{"compound": "Ba3ScFe2O9", "space_group": "P-3m1", "method": "r2SCAN", "formation enthalpy [eV atom⁻¹]": -2.6}
{"compound": "Heusler TaCo2Al", "system": "-2% biaxial strain in the (110) plane", "method": "OFR2", "net magnetic moment μ [μB/atom]": 0.5, "measured": "unstrained TaCo2Al (Fm-3m): saturation moment per atom = 0.375 μB"}
{"compound": "UAgP2", "space_group": "I4/mmm", "method": "HSE06", "remark": "doubtful: it includes the strain energy of another functional's geometry", "formation enthalpy [eV atom⁻¹]": -0.7}
{"compound": "MoGa", "space_group": "Pm-3m", "method": "LDA (VWN)", "computed band gap [eV]": 0.0}
{"compound": "Cs2PdO2", "space_group": "Immm", "method": "MACE-MPA-0 (machine-learned potential)", "remark": "without LO-TO splitting", "highest-frequency Γ mode without LO–TO splitting [cm^-1]": 394}
{"compound": "PdTi7Ge4", "space_group": "P-3m1", "method": "PBEsol", "DOS within ~0.4 eV of EF [states/eV per atom]": 0.791}
{"compound": "La4PdAg3", "space_group": "Pmm2", "system": "-1.5% biaxial strain in the (001) plane", "method": "r2SCAN+SOC", "DOS within ~0.2 eV of EF [states/eV per atom]": 0.867}
{"compound": "CuMn2InS4", "space_group": "I-42m", "method": "HSE06", "mass per unit volume [g/cm3]": 3.957, "mean nearest-neighbour distance [Å]": 2.388, "lattice constant a [Å]": 5.578, "c-axis length [Å]": 11.23, "average distance from the S site to its 4 nearest neighbors [Å]": 2.422}
{"compound": "CsCl-type strontium telluride", "space_group": "Pm-3m", "system": "at 3 GPa", "method": "HSE06+BSE", "median energy of optical transitions [eV]": 4.418}
{"compound": "NbCo2Ag", "space_group": "Fm-3m", "method": "rMS-RPBEl", "volume [Å³ per atom]": 13}
{"compound": "Zr4Rh4SbAs3", "space_group": "P-43m", "system": "-2.25% uniaxial strain along [001]", "method": "HSE06", "mass per unit volume [g/cm3]": 8.261, "mean nearest-neighbour distance [Å]": 2.626, "shortest Sb–neighbor distance in the first coordination shell [Å]": 2.670, "distance from Sb to its farthest first-shell neighbor [Å]": 2.670, "average strain perpendicular to the loading direction [%]": 0.786}
{"compound": "HfZrN2", "space_group": "P-6m2", "system": "started as P-6m2", "method": "r2SCAN", "DOS within ~0.2 eV of EF [states/eV per atom]": 0.257}
{"compound": "O1-nickel dioxide", "system": "-0.8% uniaxial strain along [1-100]", "method": "r2SCAN+rVV10", "remark": "doubtful", "electron band mass [mₑ]": 0.76}
{"compound": "NiTa2Cl12", "space_group": "P-1", "method": "rVV10", "remark": "doubtful", "direction-averaged hole mass mh (harmonic mean) [mₑ]": 3.615}
{"compound": "Mn3AsCl2Br", "space_group": "Pm", "system": "on the lattice of Cd3AsCl2Br", "method": "PBEsol", "net magnetic moment μ [μB/atom]": 2.1}
{"compound": "ZrPt2Se6", "space_group": "C2/m", "method": "PET-MAD-S 1.6+D3(BJ) (machine-learned potential)", "Voigt–Reuss–Hill shear modulus [GPa]": 20.65, "E_Hill [GPa]": 52.37, "Poisson's ratio (Voigt–Reuss–Hill average)": 0.268}
{"compound": "HfSi4C4Sn", "space_group": "Cm", "system": "-3% biaxial strain in the (001) plane", "method": "PET-MAD-S 1.6 (machine-learned potential)", "strain energy per atom [meV/atom]": 25.27, "average in-plane stress (tensile positive) [GPa]": -9.995}
{"compound": "TaMn2In", "space_group": "P4/mmm", "method": "PET-OMat-S (machine-learned potential)", "volume [Å³ per atom]": 16}
{"compound": "Mn4Cu3Al", "space_group": "Immm", "system": "at 6 GPa", "method": "r2SCAN", "volume [Å³ per atom]": 11}
{"compound": "PbZn2SSe2", "space_group": "P3m1", "method": "r2SCAN", "computed band gap [eV]": 0.0}
{"compound": "Pd3Se", "space_group": "Cmcm", "method": "rMGGAC", "DOS within ~0.2 eV of EF [states/eV per atom]": 0.359}
{"compound": "Ni3Cu", "space_group": "Pmmn", "method": "r2SCAN", "DOS within ~0.2 eV of EF [states/eV per atom]": 0.937, "spin polarization near the Fermi level [%]": -68.29, "Voigt–Reuss–Hill shear modulus [GPa]": 79.27, "E_Hill [GPa]": 210.5, "largest atomic spin magnetic moment [μ_B]": 0.719, "Poisson's ratio (Voigt–Reuss–Hill average)": 0.328}
{"compound": "Mg5Y", "space_group": "P6/mmm", "method": "r2SCAN", "mass per unit volume [g/cm3]": 2.340, "mean nearest-neighbour distance [Å]": 3.050, "lattice constant a [Å]": 5.929, "c-axis length [Å]": 4.906, "min. NN distance for Mg [Å]": 2.964}
{"compound": "URhGa5", "space_group": "P4/mmm", "system": "+0.8% uniaxial strain along [100]", "method": "MACE-MPA-0 (machine-learned potential)", "volume [Å³ per atom]": 18}
{"compound": "ordered Cd0.5Hg0.5S", "space_group": "Cm", "method": "PBEsol", "volume [Å³ per atom]": 25}
{"compound": "FeGa4", "space_group": "P4/mmm", "method": "PBEsol", "mass per unit volume [g/cm3]": 6.778, "mean nearest-neighbour distance [Å]": 2.474, "lattice constant a [Å]": 5.606, "c-axis length [Å]": 2.609, "average distance from the Ga site to its 2 nearest neighbors [Å]": 2.474}
{"compound": "ordered Hf0.5Zr0.5O2", "space_group": "P-4m2", "system": "+1.2% biaxial strain in the (001) plane", "method": "r2SCAN", "electron band mass [mₑ]": 0.87}
{"compound": "thiourea (CH4N2S)", "space_group": "Pnma", "system": "at 8 GPa", "method": "PET-OMat-S+D3(BJ) (machine-learned potential)", "volume [Å³ per atom]": 8, "measured": "CH4N2S (Pnma) at ambient pressure: volume = 11.27 Å³/atom (diffraction)"}
{"compound": "Na2N2F", "space_group": "C2/m", "method": "r2SCAN", "DOS within ~0.2 eV of EF [states/eV per atom]": 0.343}
{"compound": "Hf2TaVCr8", "space_group": "P-4m2", "method": "PBEsol", "formation enthalpy [eV atom⁻¹]": -0.1}
{"compound": "MnCu4Al5", "space_group": "P4/mmm", "method": "LDA", "remark": "doubtful", "spin polarization near the Fermi level [%]": -35.63}
{"compound": "PdPtLiZn", "space_group": "I4/mmm", "method": "r2SCAN", "Voigt–Reuss–Hill shear modulus [GPa]": 57.20, "E_Hill [GPa]": 149.9, "elastic constant C11 [GPa]": 220.0, "elastic constant C12 [GPa]": 63.71, "elastic constant C13 [GPa]": 104.2, "elastic constant C33 [GPa]": 201.2}